Simulation summary

With r2SCAN+rVV10, we obtain for GeSb2Se4 (R-3m, #166) (under 1.5 GPa) a change in cell volume of -3.395 %.

Calculations on YRhF6 (R-3, #148) with r2SCAN-L (remark: doubtful: it relaxed to a cell whose proportions differ from the given one's by over 8%) yield a computed lowest direct bandgap of 2.253 eV.

In experiments on unstrained B (β-B, R-3m), the static permittivity is 13 (at 0.5 MHz). Calculations on α-B (under uniaxial strain of +0.75% in the [11-20] direction) with DFT (r2SCAN) yield an εs of 9.2.

With MS-B86bl, we obtain for CoWF6 (R-3) an average DOS within approximately ±0.2 eV of the Fermi level of 0.697 states/eV per atom, a spin polarisation in the vicinity of the Fermi level of -100 % and a largest atomic spin magnetic moment of 2.475 Bohr magnetons.

With DFT-PBEsol, we obtain for In4Al2PSb5 (P3m1) (+1.5% biaxial strain in the (0001) plane) (remark: without LO-TO splitting) a highest-frequency Γ mode without LO–TO splitting of 317 cm^-1.

Calculations on Ni4PtAl5 (P4/mmm, #123) with MACE-MPA-0 (machine-learned potential) yield an incompressibility of 178 GPa.

With PET-MAD-S 1.6 (machine-learned potential), we obtain for RbLaF4 (P4/mmm, #123) (remark: without LO-TO splitting) a highest-frequency Γ mode without LO–TO splitting of 370 cm^-1.

With HSEsol, we obtain for Rh3Pd3Zn3InGa2 (Cmm2, #35) (under 4 GPa) an average DOS within approximately ±0.4 eV of the Fermi level of 0.240 states/eV per atom.

With DFT (LDA), we obtain for Zr2SiAsTe2 (P-4m2, #115) (+2.25% equibiaxial strain in (001)) (remark: without LO-TO splitting) a highest-frequency Γ mode without LO–TO splitting of 335 cm^-1.

With DFT-PBEsol, we obtain for WMoAl2 (Pm) a computed band-gap energy of 0.00 eV.

As measured, Cu3Se2 (P-421m) has a volume of 17.56 Å³/atom (diffraction). Calculations on Cu3Se2 (R32) with DFT-PBEsol yield a cell volume per atom of 16.2 Å³ per atom.

Calculations on eta-Mn3N2 (I4/mmm) (+3% biaxial strain in the (001) plane) with PBEsol+SOC yield a magnetic moment of 0.00 Bohr magnetons per atom.

Calculations on ordered Ga0.5Al0.5N (Pmmn, #59) (+4.5% [010]/[001] shear strain) with OFR2 yield an elastic strain energy of 14.55 meV/atom and a τ of 11.67 GPa.

Experiment gives CsPbCO3F (P-6m2) a band gap of 4.15 eV. With hybrid DFT (HSE06), we obtain for CsPbCO3F (P-6m2, #187) a computed band-gap energy of 4.74 eV.

Calculations on YPtAl (P-62m, #189) with DFT-PBEsol (remark: without LO-TO splitting) yield a highest-frequency Γ mode without LO–TO splitting of 310 cm^-1.

With hybrid DFT (HSE06), we obtain for YOs2Si2 (I4/mmm, #139) a cell volume per atom of 16.6 Å³ per atom.

With DFT-PBEsol, we obtain for NaScAg2Cl6 (R3, #146) (+0.75% equibiaxial strain in (0001)) a min. optical phonon freq. at Γ (imag. as negative) of 34.87 cm^-1, an average electronic part of the relative permittivity of 3.877, a n∞ (orientational average) of 1.969 and a Δn (ne − no) of -0.043.

Calculations on CuInSSe (I212121, #24) (under uniaxial strain of -2.25% in the [001] direction) with CHGNet 0.3.0 (machine-learned potential) yield a cell volume per atom of 23.4 Å³ per atom.

Calculations on B4P2BiSb (P-4m2, #115) with PET-OMat-S (machine-learned potential) yield a heat of formation of 0.27 eV/atom.

With DFT (r2SCAN), we obtain for rock-salt ZrN (Fm-3m) (+1.5% uniaxial strain along [111]) a basal-plane ρλ of 6.923 10⁻¹⁶ Ω m², a (ρλ)_c of 6.717 10⁻¹⁶ Ω m², an elastic strain energy of 2.825 meV/atom and a longitudinal stress in uniaxial tension (+) or compression (−) of 4.968 GPa.

Calculations on Ba3GeS4O (R3m, #160) with MACE-MPA-0 (machine-learned potential) yield a min. optical phonon freq. at Γ (imag. as negative) of 44.56 cm^-1.

Calculations on Zr4GaSi (I422) with MACE-MPA-0 (machine-learned potential) yield a Voigt–Reuss–Hill shear modulus of 59.03 GPa, an aggregate Young's modulus Y (VRH) of 149.7 GPa, a C11 of 167.3 GPa, a C12 of 92.31 GPa, a C13 of 74.02 GPa and a C33 of 156.3 GPa.

Calculations on Ti2NbNi (Cmmm, #65) with r2SCAN+rVV10 yield a cell volume per atom of 15.2 Å³ per atom.

With MGGAC, we obtain for AgBiSnS4 (Imma, #74) a computed lowest direct bandgap of 1.205 eV.

Calculations on RhSn (P63/mmc, #194) with hybrid DFT (HSE06) yield an average DOS within approximately ±0.2 eV of the Fermi level of 0.314 states/eV per atom and a mean Fermi velocity ⟨vF⟩ of 9.374 10⁵ m/s.

Calculations on VWTi2Si4 (Pmm2, #25) with DFT (r2SCAN) yield an average DOS within approximately ±0.2 eV of the Fermi level of 0.521 states/eV per atom.

Calculations on YRu2In2C (P4/mmm, #123) with SevenNet-0 (machine-learned potential) yield a C44 of 25.07 GPa, a Poisson's ratio (Hill) of 0.366, a vL (polycrystal) of 4.446 km s⁻¹, a polycrystalline shear wave velocity of 2.046 km s⁻¹ and a θD^el of 261.4 K.

With rVV10, we obtain for TaWSe3S (Pm) (+0.75% biaxial strain in the (001) plane) a computed band-gap energy of 0.00 eV.

Calculations on ordered Mg0.5Cd0.5S0.5Se0.5 (P3m1, #156) with hybrid DFT (HSE06) yield a computed band-gap energy of 2.23 eV.

With DFT-PBEsol, we obtain for PdNi2Al3 (P4/mmm) a heat of formation of -0.74 eV/atom.

With DFT-PBEsol, we obtain for BiGeTe2 (R-3m, #166) a heat of formation of -0.06 eV/atom.

With hybrid DFT (HSE06), we obtain for Cd4PbS5 (I4/mmm) a heat of formation of -0.60 eV/atom.